DFT results

rhombohedral Cl₆FeTi [R3, #146] by DFT (LDA) -> net magnetic moment 0.50 μB/atom
rhombohedral ordered InGa₀.₅Al₀.₅O₃ [R3, #146], Vac(O)⁰ center (site 1 of 2), 40-atom host supercell, chemical potentials taken from the elemental phases by AM05 (remark: doubtful: it includes the strain energy of another functional's geometry) -> formation energy 4.60 eV
WMo [Cmmm], (010) surface, 9.0 Å film by PW91 (remark: doubtful) -> density of states within about 0.2 eV of the Fermi level 0.894 states/eV per atom
wurtzite boron phosphide, (101̄0) facet, film thickness 5.5 Å by HSE06@PBE -> theoretical band gap 1.71 eV; vs experiment: bulk BP (zinc blende, F-43m): band gap = 2.0 eV
anti-PbCl2-type rubidium sulfide, (010) facet, film thickness 7.6 Å by SCAN (remark: doubtful: it includes the strain energy of another functional's geometry) -> surface energy 0.32 J/m2
tetragonal CuS₂Sn [P4mm, #99], free-standing 2D crystal, 1L by PET-MAD-S 1.6 (machine-learned potential) (remark: doubtful: it includes the strain energy of another functional's geometry) -> formation energy -0.14 eV/atom
TiW4 [C2/m], (100) surface, 19.2 Å film by DFT-PBEsol -> density of states within about 0.2 eV of the Fermi level 0.735 states/eV per atom
cubic cesium hexabromostannate by HSE06@PBE -> theoretical band gap 2.37 eV
Fe3Co2Ni [P4/mmm], Au substituting for Ni, 1 in 4 by revTPSS (remark: doubtful: it includes the strain energy of another functional's geometry) -> substitution energy 0.86 eV
rutile (titanium dioxide), (100) facet, film thickness 9.2 Å by rSCAN -> ionization energy 8.15 eV; vs experiment: TiO2 (P42/mnm): ionisation energy = 8 eV ((110) face)
aluminum phosphide (AlP), thin (110)-oriented layer, roughly 12 Å in thickness, outermost P sites occupied by Sb by DFT-PBE -> density of states within about 0.2 eV of the Fermi level 0.071 states/eV per atom
rock-salt hafnium nitride [Fm3̄m, #225], (001) facet, film thickness 9.1 Å by revPBE (remark: doubtful: it includes the strain energy of another functional's geometry) -> surface energy 1.37 J/m2